First-principles data

At the HSE06@PBE level, cubic MgSnO₃ in Pm-3m shows a calculated smallest direct gap of 3.724 eV.

At the DFT-PBEsol level, monoclinic La₅YO₉ in Cm shows an average electron effective mass of 1.35 m0.

At the WC level, anti-CdCl2-type Cs₂O ((0001)-plane biaxial strain: -1%) shows a volume of 34 Å3/atom. As measured, unstrained Cs2O (R-3m) has a volume of 33.10 Å³/atom (diffraction).

According to DFT (r2SCAN), orthorhombic Cd₂SSe in I2₁2₁2₁ ((001)-plane biaxial strain: +2%) has an average electron effective mass of 0.12 m0.

According to DFT-PBE, hexagonal Ta₂Tc₃Fe in P6₃/mmc has a unit cell dimension a of 5.072 angstrom and a lattice constant c of 8.237 angstrom.

At the DFT (r2SCAN) level, orthorhombic Pd₂InAs in Pmn2₁ shows a volume of 18 Å3/atom.

At the RPBE level, w-AlN (+2.4% [0001]/[1-100] shear strain) shows a calculated smallest direct gap of 3.991 eV. In the lab, unstrained AlN (hexagonal, P63mc) shows a band gap of 6.0 eV.

At the PET-OMAD-S (machine-learned potential) level, tetragonal ScGa₂AlN₄ in P-42m ((001)-plane biaxial strain: -0.5%) shows an E(ε) − E(0) of 0.382 meV atom⁻¹ and an average in-plane stress (tensile positive) of -1.072 GPa.

At the SevenNet-l3i5 (machine-learned potential) level, triclinic GeSiO₄ in P1 (ordered, space group P1, 25% unlike pairs) (remark: doubtful: the cells may differ in a second way, such as a distortion that only some of them made, so their differences needn't come from the stated change) shows an energy relative to the C2 ordering with 75% unlike pairs of -16.96 meV atom⁻¹.

According to DFT (LDA), trigonal WMoTe₄ in P-3m1 ((0001)-plane biaxial strain: -0.8%) has an average electron effective mass of 0.46 m0.

According to SevenNet-0 (machine-learned potential), monoclinic SnGe₃Si₂N₈ in Pm (uniaxial strain ε = -0.8% along [010]) has an E(ε) − E(0) of 0.812 meV atom⁻¹ and a uniaxial stress σ (positive in tension) of -2.538 GPa.

According to rigid-ion Morse (force field), orthorhombic BaSrZr₂O₆ in Amm2 (remark: doubtful) has a volume of 15 Å3/atom.

According to DFT (LDA), trigonal CuFeSe₂ in P3m1 has a N(E) within ~0.2 eV of E_F of 1.155 states/eV per atom, a mean Fermi velocity ⟨v_F⟩ of 1.899 10⁵ m/s, a spin polarization around the Fermi energy of -39.30 % and a maximum site-projected spin moment of 2.986 μ_B.

At the DFT-PBE level, tetragonal TaAs in I4₁md ((001)-plane biaxial strain: +1.6%) shows a volume of 18 Å3/atom.

At the DFT (LDA) level, a two-dimensional structure of Sn₃Se₅S (in-plane strain: -1%, biaxial) shows an orientationally averaged effective hole mass (harmonic average) of 0.373 m0.

At the DFT (LDA) level, cubic SrHfO₃ in Pm-3m (fixed SrMoO₃ cell) shows a calculated smallest direct gap of 3.934 eV. In experiments on SrHfO3 (Pnma), the band gap is 6.1 eV (film, spectroscopic ellipsometry).

At the DFT (LDA) level, monoclinic SnGeSi in C2/m (remark: doubtful: it includes the strain energy of another functional's geometry) shows a formation energy from the elements of 0.1 eV atom⁻¹.

At the DFT-PBE level, SiO2 in I4/mmm (+0.5% biaxial strain in the (001) plane) shows a volume of 18 Å3/atom. In experiments on unstrained SiO2 (P3221), the volume is 12.56 Å³/atom (diffraction).

At the DFT (r2SCAN) level, trigonal Na₂VOF₅ in P3₁ shows a maximum site-projected spin moment of 0.000 μ_B.

According to DFT-PBE, cubic Li₃La in Pm-3m has a min. optical phonon freq. at Γ (imag. as negative) of -78.38 cm^-1.

According to DFT-PBE, rhombohedral ScTe₂Sb₃Se in R3m ((10-10) in-plane biaxial strain of -3%, no out-of-plane cell relaxation) (remark: doubtful) has a N(E) within ~0.2 eV of E_F of 0.156 states/eV per atom.

At the DFT-PBEsol level, monoclinic InCuO in C2/c (under an applied pressure of 5 GPa) shows a calculated E_gap of 0.0 eV.

According to MACE-MPA-0 (machine-learned potential), stannite-type Cu₂ZnSnSe₄ ((110)-plane biaxial strain: -1.6%) has an E(ε) − E(0) of 3.696 meV atom⁻¹ and an average in-plane stress (tensile positive) of -1.556 GPa.

According to DFT-PBEsol, tetragonal ScInAl₂N₄ in I-4 ((001)-plane biaxial strain: -2%) has a static ε_r of 11.